Computed values

Au3In4Sn2 (P-3m1), neutral Au-on-Sn antisite, 36-atom cell by HSE06 → electronic density of states near the Fermi level (within about 0.4 eV) 0.322 states/eV per atom
trirutile V$_{2}$WO$_{6}$ by r²SCAN-L → electronic density of states near the Fermi level (within about 0.4 eV) 0.444 states/eV per atom, spin polarization ratio near the Fermi energy 97.36 %, largest on-site spin moment 1.746 μB [experiment: ordered moment 0.9 μB (for V, neutron powder diffraction)]
Si2C (Cm), N substituting for C (site 3 of 4), 25% N by GFN1-xTB (tight binding) → electronic density of states near the Fermi level (within about 0.4 eV) 0.207 states/eV per atom
L21 AlCu$_{2}$Ti, Zr$_{Cu}$, 1 of 16 replaced by r2SCAN → electronic density of states near the Fermi level (within about 0.4 eV) 0.509 states/eV per atom
GaEr$_{3}$O (Pm$\bar{3}$m, cubic) by r²SCAN-L (remark: doubtful: the average over energy may be far from the value at the Fermi level itself, and can even change the other way) → electronic density of states near the Fermi level (within about 0.4 eV) 1.148 states/eV per atom
Ga$_{4}$ZnCu$_{3}$Ca$_{2}$ (P$\bar{4}$m2, tetragonal), neutral Zn$_{Ga}$ (site 1 of 3), supercell size: 30 atoms by HSE06 → electronic density of states near the Fermi level (within about 0.4 eV) 0.334 states/eV per atom
Ti2VPt (Ama2) by HSE06 → electronic density of states near the Fermi level (within about 0.4 eV) 0.589 states/eV per atom, VRH shear modulus G 91.71 GPa, polycrystalline Young's modulus (Hill) 238.2 GPa, max. Γ phonon freq. (computed cell) 342.5 1/cm, mixing enthalpy with respect to Pm$\bar{3}$n Ti$_{3}$Pt and Pm$\bar{3}$n V$_{3}$Pt -25.36 meV/atom, Poisson's ratio from the Hill-averaged bulk and shear moduli 0.298
(0001)-oriented Co$_{2}$Se$_{3}$ surface (R$\bar{3}$c, rhombohedral), 7.7 Å thick film by MS-PBEl → electronic density of states near the Fermi level (within about 0.4 eV) 0.366 states/eV per atom
Al$_{2}$Pd$_{5}$La (I4/mmm, tetragonal) by HSE06 → electronic density of states near the Fermi level (within about 0.4 eV) 0.240 states/eV per atom
AlGa$_{4}$N$_{2}$As$_{3}$ (R3m, rhombohedral), neutral Va$_{As}$ (site 2 of 3), supercell size: 30 atoms by HISS → electronic density of states near the Fermi level (within about 0.4 eV) 0.091 states/eV per atom
Cu$_{2}$RuO$_{5}$ (C2/m, monoclinic), neutral Ru$_{Cu}$ (4-fold site), supercell size: 32 atoms by PBEsol → electronic density of states near the Fermi level (within about 0.4 eV) 0.632 states/eV per atom
Pt7AlGe2 (I4/mmm), Sb substituting for Ge, 1 in 6 by r²SCAN+SOC → electronic density of states near the Fermi level (within about 0.4 eV) 0.402 states/eV per atom